{"compound": "Sc2ZrAs3", "space_group": "I4/mmm, No. 139", "method": "DFT-LDA", "remark": "doubtful: it includes the strain energy of another functional's geometry", "energy of formation [eV/atom]": -1.4}
{"compound": "PtCu3", "space_group": "Pmm2, No. 25", "system": "uniaxial strain ε = -3% along [010]", "method": "r2SCAN meta-GGA", "volume [Å³/atom]": 13}
{"compound": "Pb3Zn2S5", "space_group": "I-4m2, No. 119", "method": "DFT-LDA", "remark": "doubtful: the gap is so narrow that the bands may be crossed or inverted", "calculated band gap [eV]": 0.1}
{"compound": "NbSi2", "space_group": "P6/mmm, No. 191", "method": "DFT (PBEsol)", "energy of formation [eV/atom]": -0.2, "experiment": "NbSi2 (P6222): formation enthalpy -138 kJ/mol (298 K)"}
{"compound": "MnFe11Ir4", "space_group": "Pm-3m, No. 221", "system": "+1.6% (001) biaxial strain", "method": "r2SCAN meta-GGA", "density of states within about 0.4 eV of the Fermi level [states/eV per atom]": 0.579, "spin polarisation near the Fermi level [%]": -40.65, "largest spin moment on one atom [μB]": 3.578, "energy relative to the unstrained cell [meV/atom]": 5.045, "mean in-plane stress, positive in tension [GPa]": 3.883}
{"compound": "Au2ClF3", "space_group": "C2", "system": "C2 order with 50% unlike pairs", "method": "PBEsol+D3", "calculated band gap [eV]": 0.0}
{"compound": "K2LiMnH6", "space_group": "P-3m1, No. 164", "method": "r²SCAN+rVV10", "energy of formation [eV/atom]": -0.3}
{"compound": "La2Bi2In2O", "space_group": "I4/mmm, No. 139", "method": "optB86b-vdW", "volume [Å³/atom]": 29}
{"compound": "SnCdSeTe", "space_group": "P63mc, No. 186", "method": "DFT-LDA", "volume [Å³/atom]": 31}
{"compound": "In7P4As3", "space_group": "R3m, No. 160", "system": "R3m chemical order, 43% hetero-pairs", "method": "revPBE0", "calculated band gap [eV]": 1.5}
{"compound": "FeIn2SnO6", "space_group": "R-3, No. 148", "system": "AFM, alternating (10-10) planes", "method": "DFT (PBEsol)", "calculated band gap [eV]": 0.0}
{"compound": "FeIn", "space_group": "P6/mmm, No. 191", "system": "++− spin pattern", "method": "r2SCAN meta-GGA", "net moment [μB/atom]": 0.3}
{"compound": "TiMnCoGa", "space_group": "F-43m, No. 216", "system": "-2.4% (001) biaxial strain", "method": "mTASK", "net moment [μB/atom]": 1.2}
{"compound": "Mg5TeSe4", "space_group": "Immm, No. 71", "system": "+1% (100) biaxial strain", "method": "r²SCAN+SOC", "calculated band gap [eV]": 1.3}
{"compound": "CrFePt6", "space_group": "P4/mmm", "system": "+1.6% biaxial strain in the (110) plane", "method": "r2SCAN meta-GGA", "density of states within about 0.2 eV of the Fermi level [states/eV per atom]": 0.987, "spin polarisation near the Fermi level [%]": 34.62, "largest spin moment on one atom [μB]": 3.553, "energy relative to the unstrained cell [meV/atom]": 6.266, "mean in-plane stress, positive in tension [GPa]": 4.149}
{"compound": "Ge2SeTe", "system": "free-standing 2D crystal, +3% uniaxial strain along the shortest lattice vector, other dimensions fixed", "method": "MS0", "hole mass (harmonic mean over directions) [m_e]": 0.212, "energy relative to the unstrained cell [meV/atom]": 3.150, "uniaxial stress, positive in tension [N/m]": 1.196}
{"compound": "M'-type YTaO4", "method": "r2SCAN meta-GGA", "volume [Å³/atom]": 12, "experiment": "volume 12.22 Å³/atom (diffraction)"}
{"compound": "hunchunite (Au2Pb)", "system": "-1% (001) biaxial strain", "method": "PET-OMat-S (machine-learned potential)", "remark": "without LO-TO splitting", "top optical phonon [cm-1]": 169}
{"compound": "Na2FeC5N6H4O3", "space_group": "Pnnm", "system": "-3% biaxial strain in the (001) plane", "method": "PET-MAD-S 1.6 (machine-learned potential)", "volume [Å³/atom]": 13, "experiment": "unstrained Na2FeC5N6H4O3 (Pnnm): volume 13.47 Å³/atom (100 K, diffraction)"}
{"compound": "AuAgPd2In2", "space_group": "P3m1, No. 156", "method": "r2SCAN meta-GGA", "volume [Å³/atom]": 18}
{"compound": "WRu4Co3", "space_group": "Cmm2, No. 35", "system": "at 1.5 gigapascals", "method": "DFT (PBEsol)", "density of states within about 0.2 eV of the Fermi level [states/eV per atom]": 1.147, "spin polarisation near the Fermi level [%]": 4.17, "largest spin moment on one atom [μB]": 0.546}
{"compound": "TlLi2BiCl6", "space_group": "R-3", "method": "DFT (PBEsol)", "hole mass (harmonic mean over directions) [m_e]": 0.796}
{"compound": "TiNi3Si2", "space_group": "P-6m2, No. 187", "method": "MACE-MPA-0 (machine-learned potential)", "volume [Å³/atom]": 12}
{"compound": "NbMnNi2", "space_group": "I4/mmm, No. 139", "system": "FM configuration", "method": "DFT (PBEsol)", "volume [Å³/atom]": 12}
{"compound": "In3BP4", "space_group": "Amm2, No. 38", "method": "MACE-MPA-0 (machine-learned potential)", "shear modulus (Hill average) [GPa]": 26.46, "Young's modulus (Hill average) [GPa]": 70.35, "Poisson's ratio (Hill average)": 0.330, "Vickers hardness (empirical estimate) [GPa]": 3.995, "longitudinal speed of sound in a polycrystal [km/s]": 4.856, "transverse speed of sound in a polycrystal [km/s]": 2.448}
{"compound": "InAlSe3", "space_group": "Cmc21, No. 36", "method": "HLE17", "remark": "doubtful", "hole mass (harmonic mean over directions) [m_e]": 0.983}
{"compound": "FeNb2S6", "space_group": "Cm", "system": "-1.6% uniaxial strain along [010]", "method": "HSE06+D3", "mean electron mass [m_e]": 0.77}
{"compound": "BaSrNiSbO6", "space_group": "F-43m, No. 216", "system": "-2% (001) biaxial strain", "method": "PET-MAD-S 1.6 (machine-learned potential)", "energy relative to the unstrained cell [meV/atom]": 6.908, "mean in-plane stress, positive in tension [GPa]": -4.440}
{"compound": "Ba4Hf3O10", "space_group": "I4/mmm, No. 139", "system": "uniaxial strain ε = -3% along [001]", "method": "LAK", "calculated band gap [eV]": 4.3}
{"compound": "Li6AsSb", "space_group": "P-6m2", "method": "DFT (PBEsol)", "elastic constant C13 [GPa]": 1.56, "elastic constant C33 [GPa]": 83.46, "elastic constant C44 [GPa]": 18.86, "Poisson's ratio (Hill average)": 0.170, "longitudinal speed of sound in a polycrystal [km/s]": 4.927, "transverse speed of sound in a polycrystal [km/s]": 3.107}
{"compound": "Ca2I3Br", "space_group": "P-3m1, No. 164", "method": "HSE06 hybrid DFT", "volume [Å³/atom]": 36}
{"compound": "Ni9Cd3CN2", "space_group": "P-3m1, No. 164", "method": "SevenNet-0 (machine-learned potential)", "shear modulus (Hill average) [GPa]": 46.73, "Young's modulus (Hill average) [GPa]": 129.7, "elastic constant C11 [GPa]": 251.6, "elastic constant C12 [GPa]": 158.8, "elastic constant C13 [GPa]": 166.5, "elastic constant C33 [GPa]": 244.2}